Calculated properties

Crystal; Space group; Method; Cell volume per atom [Å^3/atom]; measured
Ga3Al2P4Sb; Cm; r²SCAN; 21.9; -
tetragonal V8MoW3Ni4; I4/mmm; GGA-PBEsol; 13.0; -
orthorhombic Ba2SrS3; Immm; HSE; 31.1; -
tetragonal TaTe4; P4/mcc; PET-OMAD-S (machine-learned potential); 28.8; TaTe4 (P4cc): volume = 28.89 Å³/atom (diffraction)
monoclinic In2Te5; C2/m; PET-MAD-S 1.6+D3(BJ) (machine-learned potential); 34.1; In2Te5 (C2/c): volume = 35.19 Å³/atom (diffraction)
orthorhombic TaPd5Ag2; Fmmm; GGA-PBEsol; 15.3; -
Zr6N5O; C2/m; r²SCAN; 12.1; -
monoclinic PbCd2Sn2Te5; Cm; GGA-PBEsol; 29.8; -
monoclinic Fe2InGa3Se8; C2; GGA-PBEsol; 24.1; -
orthorhombic La4Ni4Ge2AsP; Imm2; SevenNet-0 (machine-learned potential); 20.7; -
hexagonal Sc3RuCoAlGa3; P-6; optPBE-vdW; 16.8; -
GaFeN2; P-4m2; GGA-PBEsol; 10.4; -
monoclinic Sr2Cu; C2/m; SevenNet-l3i5 (machine-learned potential); 39.0; -
TiV5; Cmmm; r²SCAN+D3(BJ)-ATM; 13.7; -
triclinic IrAu5; P-1; SevenNet-0 (machine-learned potential); 17.4; -
monoclinic Al2TaNbO8; P2; r²SCAN; 10.0; -